Formula  Space group  Case  Theory  Remark  Result  experiment
SrRuAgP  P4/nmm  neutral Vac_Sr defect, vs. pure elements, 32 atoms/cell  r2SCAN  -  defect formation energy 2.45 eV  -
BiSb2GaTe6  Cm  sheet, 2 layers  PBEsol+D3(BJ)  -  electron affinity 4.41 eV  -
PdNi2Al3  P4/mmm  (101) surface, 5.5 Å film  r2SCAN  -  density of states within about 0.2 eV of the Fermi level 0.527 states/eV per atom  -
Ba2CuZn7  P-4m2  Ga_Zn defect (site 2 of 5), dopant: Ga, 14.3%  vdW-DF3-opt2  -  density of states within about 0.4 eV of the Fermi level 0.590 states/eV per atom  -
Rb2CuTaSe4  Fddd  -  r2SCAN  -  volume 31.5 Å³/atom  volume = 31.01 Å³/atom (diffraction)
ErV2Ga4  I4/mmm  -  PBEsol  -  lattice constant a 6.541 Å; lattice constant c 5.139 Å; density 8.278 g/cm³; mean distance to the nearest neighbour 2.612 Å; shortest distance between two atoms 2.570 Å  a = 6.585, c = 5.237 Å (diffraction)
CuHgSeBr  Pmma  Sb substituting for Hg (site 2 of 2), 1 in 8  PBEsol  doubtful  substitution energy 1.54 eV  -
Nb3C2  R-3c  (0001) face, 10.0 Å thick layer  r2SCAN+SOC  -  surface energy 3.34 J/m2  -